Calculated properties

We ran r²SCAN on Ni₂CoSe₄ (No. 12) and found that its total magnetic moment per atom is 0.0 μ_B/atom.
When the (010) face of ordered CdTe₀.₇₅Se₀.₂₅ (No. 25) is calculated with band alignment (HSE06, as a correction to r²SCAN+rVV10), the HSE06 minimum band offset relative to rutile TiO₂ is -2.63 eV, the HSE06 valence band offset Ev(rutile TiO₂) − Ev(material) is -2.63 eV and the electron barrier height Φe from rutile-phase TiO₂ at the lowest-energy face calculated with HSE06 is 0.72 eV.
We ran r²SCAN+rVV10 on Ag8Sn3WTe4S8 (Cm) and found that its ρ is 5.90 g/cm3, its formation energy ΔEcp relative to the most competing phases is 159 meV/atom and its atomization energy per atom is 3.47 eV/atom.
When Sr₂VO₃ (No. 164) is calculated with r²SCAN+U, the ΔHf is -2.7 eV/atom.
We ran r²SCAN on MgPt₂Ga₂ (No. 59) and found that its calculated E_gap is 0.0 eV.
We ran r²SCAN+rVV10 on Zr4TaN4 (I4/m) and found that its total magnetic moment per atom is 0.0 μ_B/atom.
When Cd-site Mo (MoCd) in ordered Cd₀.₆Zn₀.₄Te₀.₂Se₀.₈ (No. 44) is calculated with the study of a defect in HSE06 (with r²SCAN+rVV10's lattice and size correction), the depth of the defect donor level from the conduction band edge (HSE06 hybrid functional) is 0.19 eV and the ionisation energy of the defect's deepest level with respect to the nearer band edge (HSE06) is 0.19 eV.
We ran r²SCAN+rVV10 on Ba₈AuSb₅ (No. 82) and found that its ρ is 5.62 g/cm3, its formation energy ΔEcp relative to the most competing phases is 0 meV/atom and its atomization energy per atom is 3.80 eV/atom.
We ran RPBE on MgHf₃N₄ (No. 221) (compare: mixture) and found that its RPBE equilibrium volume is 11.68 Å³/atom and its formation energy computed using the RPBE functional is -1.400 eV/atom.
When LuBi₂O₄I (No. 123) is calculated with r²SCAN, the bulk modulus K is 75 GPa.
We ran r²SCAN+rVV10 on TlAgTe₂ (No. 129) and found that its ρ is 8.02 g/cm3, its formation energy ΔEcp relative to the most competing phases is -4 meV/atom, its atomization energy per atom is 2.82 eV/atom and its electronic density of states at the Fermi level N(EF) is 0.41 per eV per atom.
We ran r²SCAN on KCaSb (P4/nmm) and found that its volume per atom is 39 Å³/atom.
When CaLaAl (No. 194) is calculated with r²SCAN, the current spin polarisation (positive for majority spin) is 0.00 %, the lowest intraband plasma frequency over all polarization directions is 0.67 eV, the maximum directional plasma frequency ωp,max is 1.29 eV, the resistivity–MFP product is 161.8 10⁻¹⁶ Ω m², the product of bulk resistivity and mean free path along the most favourable axis is 88.2 10⁻¹⁶ Ω m² and the (ρλ)_max (worst axis) is 277.5 10⁻¹⁶ Ω m².
When Cd-site Cu (CuCd) in CdZn₂Se₃ (No. 9) is calculated with r²SCAN+rVV10, against HSE06's band edges, the acceptor ionization energy ΔEA from the valence band edge is 1.03 eV, the deepest defect level measured from the nearest band edge is 1.03 eV, the peak emission energy Eem of the defect is 0.85 eV and the classical energy barrier to non-radiative capture at the defect is 1.00 eV.
We ran r²SCAN on Mn₅Co₂ (No. 166) and found that its shear modulus is 53 GPa and its E is 138 GPa.
When La2MoO6 (I-42m) is calculated with HSE, the calculated minimum direct energy gap is 5.31 eV, the calculated energy gap including spin-orbit interaction is 5.17 eV, the ρ is 5.26 g/cm3 and the formation energy ΔEcp relative to the most competing phases is 63 meV/atom. As measured, La2MoO6 (I-42m) has a band gap of 3.65 eV (powder, absorption edge from reflection spectrum).
We ran r²SCAN on Sc5Re2C7 (Cmmm) and found that its total magnetic moment per atom is 0.0 μ_B/atom.
We ran r²SCAN+rVV10 on ordered Hf₀.₅Ti₀.₅O₂ (No. 18) and found that its bulk modulus K is 221 GPa. Experimentally, Hf0.5Ti0.5O2 (columbite-type (alpha-PbO2), disordered cations, Pbcn) has a bulk modulus of 147 GPa (ceramic, 300 K, high-pressure x-ray diffraction).
When the (10-10) face of LiBaP (No. 194) is calculated with RPBE, the E_ads(O) from RPBE is -0.37 eV.
When LiMgPdSn (No. 216) is calculated with r²SCAN, the ρ is 6.32 g/cm3, the formation energy ΔEcp relative to the most competing phases is -35 meV/atom, the atomization energy per atom is 3.25 eV/atom and the electronic density of states at the Fermi level N(EF) is 0.26 per eV per atom.
We ran r²SCAN on Ba3Fe2O6 (I4/mmm) and found that its largest atom-resolved magnetic moment is 3.57 Bohr magnetons, its μ_0M_s is 0.00 T and its energy advantage of parallel spin alignment over the best alternative arrangement is -227 meV per magnetic atom.
When VNiAl (Cmcm) is calculated with r²SCAN, the total magnetic moment per atom is 0.0 μ_B/atom.
We ran r²SCAN on Sc₂Hf₃N₄ (No. 164) and found that its calculated E_gap is 0.0 eV.
We ran vdW-DF-cx on GeAs₂ (No. 55) and found that its interlayer slip barrier per unit area is 5.11 meV/Å² and its interlayer sliding barrier (at the harder gap if there are two) is 5.11 meV/Å².
When the (110) face of ThB₆ (No. 221) is calculated with r²SCAN, the surface energy is 1.7 J m⁻².
When the (001) face of Sc₃TeS (No. 11) is calculated with r²SCAN, the surface energy is 0.9 J m⁻².
When the (001) face of Nd₂MgNi₂ (No. 127) (slab: large) is calculated with r²SCAN, the COOH adsorption energy (r2SCAN) is -2.88 eV, the HCOO adsorption energy (r2SCAN) is -4.21 eV and the r2SCAN adsorption energy difference (COOH minus HCOO) is 1.326 eV.
We ran r²SCAN on Mg₂SiSe₄ (No. 82) and found that its volume per atom is 26 Å³/atom.
When CdZn2Se2S (Cmc21) is calculated with r²SCAN+rVV10, the ρ is 5.17 g/cm3, the formation energy ΔEcp relative to the most competing phases is 19 meV/atom and the atomization energy per atom is 3.02 eV/atom.
We ran r²SCAN+U+rVV10 on YMoO₃ (No. 62) and found that its shear modulus is 73 GPa and its E is 194 GPa.
We ran r²SCAN+rVV10 on Cs₂CuNbSe₄ (No. 70) and found that its total magnetic moment per atom is 0.0 μ_B/atom.
We ran r²SCAN on Ca2AgSi2 (C2/m) and found that its shear modulus is 41 GPa and its E is 100 GPa.